Computed values

| Crystal | Symmetry | Case | Method | Remark | K0 [GPa] | measured |
|---|---|---|---|---|---|---|
| orthorhombic ZnBaF4 | Cmc2_1 | - | revPBE, Reuss's bound, as under hydrostatic pressure | - | 48 | - |
| scheelite-type BaWO4 | I41/a | - | optB88-vdW | - | 64 | bulk modulus 57 GPa (scheelite, powder x-ray diffraction under pressure) |
| tetragonal MgF2 | - | - | rev-vdW-DF2 | - | 96 | bulk modulus 100.99 GPa (rutile, single crystal, 298 K, adiabatic, Hill average from single-crystal constants, ultrasonic pulse) |
| monoclinic Ca4LaO10B3 | Cm | - | optB88-vdW | - | 100 | - |
| β-AgI | - | - | DFT-PBEsol | - | 34 | bulk modulus 24 GPa (β) |
| ilmenite (TiFeO3) | - | - | MS2 | - | 230 | bulk modulus 177 GPa (ilmenite, single crystal, isothermal, K' assumed 4, diamond anvil cell XRD) |
| AlB2-type TaB2 | P6/mmm | - | BLYP | - | 278 | bulk modulus 336.3 GPa (AlB2-type hexagonal, powder, equation of state from high-pressure X-ray diffraction) |
| rutile MnF2 | - | - | optB88-vdW | - | 91 | bulk modulus 89.44 GPa (rutile, 293 K, adiabatic, Hill average of single-crystal constants, pulse ultrasonic) |
| hexagonal Re2C | P6_3/mmc | - | PBE+D3 | - | 421 | bulk modulus 375 GPa (single crystal, single-crystal XRD under compression) |
| rock-salt SmS | Fm-3m | 4f electrons in the valence | DFT-PBE | - | 55 | bulk modulus 47.6 GPa |
| dreyerite (VBiO4) | - | - | LAK | - | 120 | VBiO4 (C2/c): bulk modulus 150 GPa |
| CsCl-type TlBr | Pm-3m | - | RPBE | - | 13 | bulk modulus 22.4 GPa (CsCl type, 300 K, adiabatic) |
| rock-salt CaO | - | - | BLYP | - | 102 | bulk modulus 117 GPa |
| Zr2La2O7 pyrochlore | - | - | DFT-r2SCAN | - | 170 | bulk modulus 171 GPa (pyrochlore, 298 K, value for fully dense material, ultrasonic pulse-echo) |
| Mg7Si4O14(OH)2 | C2 | on the r2SCAN structure | AFQMC, under hydrostatic pressure | in a supercell of 29 atoms, carried to the infinite crystal by the RPA | 135 | Mg1.75SiH0.5O4 (alloy, hydrous wadsleyite, Imma): bulk modulus 153 GPa (single crystal, isothermal, K' fixed at 4, high-pressure X-ray diffraction) |
| alpha-quartz-type GaAsO4 | P3_121 | - | vdW-DF2 | - | 38 | - |